Simulation summary

calcium magnesium hydride CaMg₂H₆ in P4/mmm, no. 123 | GGA-PBEsol | static dielectric constant ε_0 12.9
barium yttrium silver sulfide Ba₂YAg₅S₆ in C2/m, no. 12, (010) plane strained biaxially by -0.5% | r²SCAN | static dielectric constant ε_0 14.3
Rb₂TeCl₄I₂ in I4/m, no. 87 | GGA-PBEsol | static dielectric constant ε_0 8.0
hafnium germanate in I4₁/amd, no. 141 | GGA-PBEsol | static dielectric constant ε_0 13.9
alpha-gallia, +3% uniaxial strain parallel to [1-100] | GGA-PBEsol | static dielectric constant ε_0 15.9; vs observed: Ga2O3 (alpha, corundum, R-3c): static permittivity = 12.14 (film, in the basal plane, 300 K, infrared ellipsometry with LST relation)
LiHfIrSn in F-43m | GGA-PBEsol | static dielectric constant ε_0 25.9
Zn₃BeSe₂STe in Cm, no. 8 | GGA-PBEsol | static dielectric constant ε_0 10.0
SnHfO3 in P21/m | GGA-PBEsol | static dielectric constant ε_0 18.6
BaPbF6 in R-3, +6.75% shear strain between [1-100] and [0001] | GGA-PBEsol | static dielectric constant ε_0 11.9
ZnCdBeTe₂Se in C2, no. 5 | r²SCAN | static dielectric constant ε_0 10.1
NaAlAsH in P63mc, -2% uniaxial strain along [11-20] | GGA-PBEsol | static dielectric constant ε_0 11.0
cubic caesium silver bismuth chloride, (001) plane strained biaxially by -0.8% | r²SCAN | static dielectric constant ε_0 10.8